DFT results

| Crystal | Symmetry | Case | experiment | Method | Mean atomic volume [Å³ per atom] |
|---|---|---|---|---|---|
| CsRb5Au2Br4 | C2/m, No. 12 | (001)-plane biaxial strain: -1.5% | - | BEEF-vdW | 46.3 |
| SrPt2Cd3 | P6/mmm, No. 191 | - | - | HSE | 22.3 |
| B3N2P | I-4m2 | -1.6% uniaxial strain along [110] | - | PET-MAD-S 1.6 (machine-learned potential) | 7.5 |
| Ta4Nb4NiPd3 | I4mm, No. 107 | under 3 GPa pressure | - | PET-OMAD-S (machine-learned potential) | 16.0 |
| Sn2PtS3Se3 | P3m1 | +1.2% uniaxial strain along [0001] | - | rVV10 | 23.8 |
| NaSnN | P63mc | - | volume 17.44 Å³/atom (220 K, diffraction) | rev-vdW-DF2 | 17.7 |
| InGaSb2O8 | P-1, No. 2 | - | - | MACE-MPA-0 (machine-learned potential) | 11.9 |
| BSiAsN4 | R3, No. 146 | - | - | PET-OMat-S (machine-learned potential) | 13.2 |
| Hf2VMo2 | R-3m, No. 166 | +3.6% [11-20] uniaxial strain | - | r²SCAN | 17.5 |
| Co6Zn3SiGe2 | Cmmm, No. 65 | - | - | HISS | 11.0 |
| LiInTe2 | P-3m1, No. 164 | under 6 GPa pressure | - | GGA-PBEsol | 23.1 |
| VCrIr3Mn3 | P-6m2, No. 187 | +2% [11-20] uniaxial strain | - | GGA-PBEsol | 12.4 |
| ScZn2 | P6/mmm | - | - | OFR2 | 16.7 |
| Na4H2O2BrCl | Pm, No. 6 | -3% [010] uniaxial strain | - | GGA-PBEsol | 15.6 |
| LiAgB2O4 | I-4, No. 82 | - | - | revTPSS | 8.6 |
| ordered Sn0.5Si0.5O2 | Cmmm, No. 65 | (001)-plane biaxial strain: -3% | - | DFT-LDA | 9.5 |
| ScHf5 | P-62m, No. 189 | - | - | r²SCAN | 22.5 |
| AlZrZn2 | Amm2, No. 38 | - | - | GGA-PBEsol | 16.6 |
| fluorite-type NiSi2 | - | (001)-plane biaxial strain: +1% | unstrained NiSi2 (Fm-3m): volume 13.17 Å³/atom (diffraction) | GFN1-xTB (tight binding) | 15.0 |
| monoclinic Cu2GeS3 | Cc, No. 9 | - | - | PET-OMat-S (machine-learned potential) | 18.8 |
| LaAgMo2O8 | I-4, No. 82 | - | - | r2SCAN+rVV10 | 13.7 |
| Mg2OS | Pmmn, No. 59 | (001)-plane biaxial strain: +1.6% | - | PET-OMat-S (machine-learned potential) | 14.5 |
| Fe3IrN | Pm-3m, No. 221 | - | - | r²SCAN | 11.3 |
| eta-AuSn4 | Ccce | - | AuSn4 (Aea2): volume 24.84 Å³/atom (diffraction) | HSE | 25.4 |